Simulation summary

Calculations on Sb substituting for Se in trigonal Se (space group P3221) (1 in 27) with PBE+D3(BJ) (remark: doubtful) yield a substitution energy of -0.14 eV.
Calculations on a neutral Si-on-C antisite (site 3 of 3) in Si2CGe (space group Cm) (36-atom cell, from the pure elements) with DFT (LDA) yield a defect formation energy of -0.02 eV.
Calculations on a neutral Sb-on-Ga antisite in zinc-blende GaSb (space group F-43m) (32-atom cell, Sb-rich) with MACE-MPA-0 (machine-learned potential) yield a defect formation energy of 0.70 eV.
Calculations on a 2D sheet of TaS2 (space group R-3m, rhombohedral) (5 layers) with vdW-DF2 yield a density of states within about 0.2 eV of the Fermi level of 0.656 states/eV per atom.
Calculations on CoPt3Ni2 (space group P4/mmm) with DFT-PBEsol yield a volume of 12.9 Å³/atom.
With optB88-vdW, we obtain for a neutral bismuth monovacancy (V_Bi) (site 2 of 5) in Bi5SbTe6 (space group P3m1, trigonal) (36-atom cell) a largest spin moment on one atom of 0.107 μB.
With DFT-PBE, we obtain for the (10-10) HfMoP surface (space group P-62m, hexagonal) (18.0 Å film) a surface energy of 2.23 J/m2.
Calculations on a neutral germanium monovacancy (V_Ge) in ZnGeO3 ilmenite (40-atom cell) with DFT-PBEsol yield a net spin moment of the cell of 4 μB and a largest spin moment on one atom of 0.395 μB.
With DFT-r2SCAN, we obtain for the (110) surface of InAlGaAs3 (space group C2221) (11.0 Å film) a calculated band gap of 0.46 eV.
With DFT-r2SCAN, we obtain for the (100) surface of PdNiInSb (space group Pmn21) (5.5 Å film) a mean distance to the nearest neighbour of 2.538 Å, a distance between the film's outermost nuclei of 3.796 Å and a shortest distance between two atoms of 2.435 Å.
Calculations on the (110) ordered K0.5Na0.5H surface (space group P4/mmm, tetragonal) (10.3 Å film) with DFT-HSE06 yield a calculated band gap of 3.75 eV.
Calculations on CdZnPF (space group P-6m2, hexagonal) with DFT-r2SCAN (remark: doubtful: it includes the strain energy of another functional's geometry) yield an energy of formation of -1.03 eV/atom.
With vdW-DF-C09, we obtain for vanadium-site cadmium (Cd_V) in VAl3O6 (space group R3, rhombohedral) (1 in 4) (remark: doubtful: it includes the strain energy of another functional's geometry) a substitution energy of 2.65 eV.
With DFT (LDA), we obtain for ordered Sc0.4In0.2Al0.4N (space group R3m, rhombohedral) a shear modulus (Hill average) of 144.3 GPa, a Young's modulus (Hill average) of 358.4 GPa, an elastic constant C11 of 447.4 GPa and an elastic constant C12 of 140.1 GPa.
With MACE-MPA-0 (machine-learned potential), we obtain for Pb2HfRuO6 (space group P4/mmm, tetragonal) a volume of 13.6 Å³/atom.
Calculations on a neutral hafnium monovacancy (V_Hf) in zircon-type HfSiO4 (36-atom cell) with r2SCAN+D3(BJ) yield a net spin moment of the cell of 4 μB and a largest spin moment on one atom of 0.420 μB.
With DFT-HSE06, we obtain for ordered CaTe0.75Se0.25 (space group Pm-3m, cubic) a calculated widest gap near the Fermi level of 2.380 eV and a calculated gap between filled and empty levels of 2.380 eV.
With DFT (LDA), we obtain for the (100) ordered CdS0.6Se0.4 surface (space group I-4m2, tetragonal) (8.4 Å film) an ionization energy of 6.05 eV.
Calculations on MoCoAl10 (space group R-3, rhombohedral) with DFT-PBEsol yield a density of states within about 0.4 eV of the Fermi level of 0.484 states/eV per atom.
Calculations on the (001) W2MoSi6 surface (space group Immm, orthorhombic) (9.7 Å film) with DFT (LDA) yield a work function of 4.90 eV.
With DFT-PBEsol, we obtain for the (001) surface of TiNiSi2 (space group Pmmn) (9.7 Å film) a mean distance to the nearest neighbour of 2.352 Å, a distance between the film's outermost nuclei of 7.791 Å and a shortest distance between two atoms of 2.277 Å.
With DFT (LDA), we obtain for ScGe2SbTe5 (space group P3m1, trigonal) a shear modulus (Hill average) of 31.50 GPa, a Young's modulus (Hill average) of 77.62 GPa, an elastic constant C11 of 93.71 GPa and an elastic constant C12 of 24.16 GPa.
As measured, Ba2ZrO4 (I4/mmm) has a volume of 17.16 Å³/atom (diffraction). Calculations on K2NiF4-type Ba2ZrO4 with DFT-r2SCAN yield a volume of 16.9 Å³/atom.
Calculations on a neutral Si vacancy in A15 Mo3Si (space group Pm-3n) (32-atom cell) with DFT-r2SCAN yield a mean outward shift of the defect site's first shell of neighbours of -0.028 Å and a largest shift of a host atom of 0.028 Å.